Simulation summary

PBEsol+DMFT gives RhRu2Ti3 in P4/mmm a calculated band-gap energy of 0.00 eV.
HSE03+SOC gives PdBaGe2 in R-3m a calculated band-gap energy of 0.00 eV.
r2SCANh gives ordered RbNaCuSb0.5P0.5 in Pm a calculated band-gap energy of 1.01 eV.
optB86b-vdW gives TiWP2 in P-3m1 a calculated band-gap energy of 0.00 eV.
r2SCAN+D4 predicts that ordered In0.75Ga0.25As in P3m1 (remark: doubtful: so small a gap may close between the k-points) has a calculated band-gap energy of 0.05 eV. When In0.75Ga0.25As (alloy, F-43m) is measured, the band gap is 0.57 eV (12 K, band-to-band photoluminescence peak).
PBEsol gives the (001) face of ZrMgSb in I4/mmm (22.1 Å thin film) a calculated band-gap energy of 0.00 eV.
r2SCAN predicts that ScGaO3 in P63/mmc has a calculated band-gap energy of 3.55 eV.
HSE06@PBE gives the (100) face of rutile GeO2 (4.4 Å thin film) a calculated band-gap energy of 4.42 eV. As measured, bulk GeO2 (rutile, P42/mnm) has a band gap of 4.68 eV.
PBEsol predicts that PdPtSi2 in P21/m has a calculated band-gap energy of 0.00 eV.
HSE06 gives the (10-10) face of PtY3Mg3Si2 in P-62m (12.4 Å thin film) a calculated band-gap energy of 0.00 eV.
HSE06 predicts that a thin film exposing the (110) face of Sc5GeS4 (t_film ≈ 12 Å, surface ∥ parent {210}_cubic, outermost Sc → Lu) has a calculated band-gap energy of 0.00 eV.
HSE06 gives the (100) face of Cu2RhFe in I-4m2 (3.7 Å thin film) a calculated band-gap energy of 0.00 eV.
HSE06 gives ordered Hf0.5Ti0.5WO4 in Cm a calculated band-gap energy of 0.00 eV.
HSE06 gives the (100) face of Mo5Sc in Cmmm (11.1 Å thin film) a calculated band-gap energy of 0.00 eV.
PBEsol gives the (100) face of InAg2Sr2 in C2/c (10.3 Å thin film) a calculated band-gap energy of 0.00 eV.
mBEEF gives the (10-10) face of IrMg3Ca2 in P63/mmc (5.1 Å thin film) a calculated band-gap energy of 0.00 eV.
r2SCAN predicts that a thin film exposing the (100) face of NiPt2W (film thickness ca. 10 Å, Miller indices {110} in the underlying tetragonal lattice, Pd substitution at the outermost Ni positions) has a calculated band-gap energy of 0.00 eV.
vdW-DF2 predicts that Na4Ba4SeS3F4 in I4mm has a calculated band-gap energy of 3.21 eV.
r2SCAN predicts that Ti2N2S in Cmc21 has a calculated band-gap energy of 1.57 eV.
HSE06 predicts that the (11-20) face of ordered Ga0.5Al0.5Bi in R3m (9.0 Å thin film) has a calculated band-gap energy of 0.89 eV.
HSE06 predicts that SnCd3Te4 in Pm-3m has a calculated band-gap energy of 0.00 eV.
HSE06 predicts that the (110) face of ZrCu2S3 in C2/m (10.9 Å thin film) has a calculated band-gap energy of 1.73 eV.
PBEsol predicts that the (010) face of Sn6Mg5Ca in C2/m (7.2 Å thin film) has a calculated band-gap energy of 0.00 eV.
HISS+SOC predicts that the (11-20) face of Zn2CdSe2Te in P3m1 (8.4 Å thin film) has a calculated band-gap energy of 2.69 eV.
HSE06 predicts that the (11-20) face of InSbSnS in R3m (7.1 Å thin film) has a calculated band-gap energy of 1.04 eV.
AM05 predicts that the (110) face of Nb3Ta2Zr in P4/mmm (7.0 Å thin film) has a calculated band-gap energy of 0.00 eV.
LDA predicts that CrNa2O4 in I-42m has a calculated band-gap energy of 3.02 eV.
HLE17 gives the (100) face of Al2Pt8Rh in C2/m (13.3 Å thin film) a calculated band-gap energy of 0.00 eV.
MS0 predicts that Nb2TiVO8 in Cmmm has a calculated band-gap energy of 0.00 eV.
HISS+SOC gives the (110) face of ZrLu2O5 in Cmcm (7.6 Å thin film) a calculated band-gap energy of 5.81 eV.
PBEsol predicts that the (001) face of Sn2Au3Ge2 in C2/m (18.7 Å thin film) has a calculated band-gap energy of 0.00 eV.
HSE06 predicts that ordered Sr4Te0.5Se2.5 in C2/m has a calculated band-gap energy of 0.00 eV.